{"compound": "Zr₄NiS₈ (100) surface", "space_group": "#12", "system": "d_slab = 4.2 Å", "method": "DFT-PBEsol", "density of electronic states g(E) within roughly 0.2 eV on either side of the Fermi level [states/eV per atom]": 0.538}
{"compound": "Ti₄NbAl₁₁", "space_group": "#99", "system": "Nb-site Hf, 1-in-4 replacement", "method": "DFT-PBEsol", "substitution energy E_sub [eV]": 0.13}
{"compound": "RuRhCo", "space_group": "#107", "method": "PET-OMat-S (machine-learned potential)", "lowest zone-center optical phonon frequency (negative if imaginary) [cm⁻¹]": 149.3}
{"compound": "Ru", "system": "substitutional Ta dopant, 1-in-36 replacement", "method": "BEEF-vdW", "density of electronic states g(E) within roughly 0.4 eV on either side of the Fermi level [states/eV per atom]": 0.848}
{"compound": "Cd2ZnTe3", "space_group": "Pm", "method": "DFT-r2SCAN", "calculated widest gap in the density of states around E_F [eV]": 1.236, "calculated HOMO-LUMO energy gap ΔE_HL [eV]": 1.236}
{"compound": "Pt5Ni4", "space_group": "C2/m", "system": "(100) surface, 8.0 Å film", "method": "vdW-DF", "remark": "doubtful: it includes the strain energy of another functional's geometry", "surface formation energy [J/m2]": 2.04}
{"compound": "Na₂LiRhH₆", "space_group": "#225", "system": "Li-site Pb, 1-in-4 replacement", "method": "DFT-HSE06", "remark": "doubtful: it includes the strain energy of another functional's geometry", "substitution energy E_sub [eV]": 3.71}
{"compound": "FeNi₅B₆", "space_group": "#38", "system": "B-site O (site 1 of 4), 1-in-18 replacement", "method": "DFT-PBEsol", "density of electronic states g(E) within roughly 0.4 eV on either side of the Fermi level [states/eV per atom]": 0.410, "spin polarisation near the Fermi level [%]": -5.76, "net magnetic moment of the simulation cell (spin only) [μ_B]": 1.772, "largest local spin magnetic moment μ_spin [μ_B]": 0.742}
{"compound": "Ca₂PtPd₃Si₄", "space_group": "#21", "system": "Si-site Ge (site 3 of 3), 1-in-12 replacement", "method": "SOGGA", "remark": "doubtful: it includes the strain energy of another functional's geometry", "substitution energy E_sub [eV]": 0.33}
{"compound": "SrV₃O₈ (100) surface", "space_group": "#12", "system": "d_slab = 8.6 Å", "method": "r2SCAN+rVV10", "E_vac − E_CBM [eV]": 4.96}
{"compound": "BaSrTiSnO6", "space_group": "F-43m", "method": "DFT-PBEsol", "Debye temperature from elastic constants [K]": 566.8}
{"compound": "Y₄Co₃Zn", "space_group": "#25", "system": "neutral Zn-on-Co antisite (site 2 of 3), 32 atoms per supercell, pure elements as reference", "method": "DFT-PBEsol", "remark": "doubtful: it relaxed to a cell whose proportions differ from the given one's by over 8%", "formation energy E_f [eV]": -0.31}
{"compound": "HfPd₉Zn₂", "space_group": "#123", "system": "Zn-site Ga, 1-in-4 replacement", "method": "DFT-PBEsol", "substitution energy E_sub [eV]": -0.76}
{"compound": "Ti2ZnN", "space_group": "P63/mmc", "method": "DFT-r2SCAN", "density of electronic states g(E) within roughly 0.2 eV on either side of the Fermi level [states/eV per atom]": 0.489}
{"compound": "PtNiO₂ (112̄0) surface", "space_group": "#166", "system": "d_slab = 8.5 Å", "method": "PET-OMat-S (machine-learned potential)", "remark": "not the ground state", "surface formation energy [J/m2]": 1.09}
{"compound": "MnFe₆Al₅", "space_group": "#65", "method": "PBEsol+DMFT", "largest lasting magnetic moment of any d shell in the paramagnetic regime [μ_B]": 2.304, "largest equal-time local magnetic moment of any d shell [μ_B]": 2.784, "quasiparticle mass enhancement": 2.386}
{"compound": "W₅Mo₃ (101̄0) surface", "space_group": "#155", "system": "d_slab = 8.2 Å", "method": "HISS", "calculated E_g [eV]": 0.00}
{"compound": "Fr₃KBr₂Cl₂", "space_group": "#65", "method": "LAK", "conduction-band effective mass [m_0]": 0.37}
{"compound": "Pd₂Si", "space_group": "#225", "method": "r2SCAN+SOC", "mean atomic volume [Å3/atom]": 15.3, "lab value": "Pd2Si (P-62m): volume 13.94 Å³/atom (diffraction)"}
{"compound": "orthorhombic inverse perovskite Sr₃SiO (001) surface", "system": "d_slab = 3.5 Å", "method": "DFT-HSE06", "E_vac − E_CBM [eV]": 2.21}
{"compound": "K₂BC₃N₃", "space_group": "#43", "system": "N-site Ge (5-fold site), 1-in-12 replacement", "method": "DFT-r2SCAN", "net magnetic moment of the simulation cell (spin only) [μ_B]": 1, "largest local spin magnetic moment μ_spin [μ_B]": 0.095}
{"compound": "MnPtSe₂S₂", "space_group": "#10", "method": "DFT-r2SCAN", "remark": "not the ground state", "largest local spin magnetic moment μ_spin [μ_B]": 3.287}
{"compound": "SiC (010) surface", "space_group": "#38", "system": "d_slab = 12.6 Å", "method": "DFT-PBEsol", "remark": "doubtful", "work function Φ [eV]": 4.35, "lab value": "SiC (phase not stated): work function 3.5 eV (effective Richardson value, thermionic emission)"}
{"compound": "K₂PbCr₂O₈", "space_group": "#166", "system": "neutral Pb self-interstitial, periodic cell with 26 atoms", "method": "PBEsol+U", "net magnetic moment of the simulation cell (spin only) [μ_B]": 2, "largest local spin magnetic moment μ_spin [μ_B]": 1.120}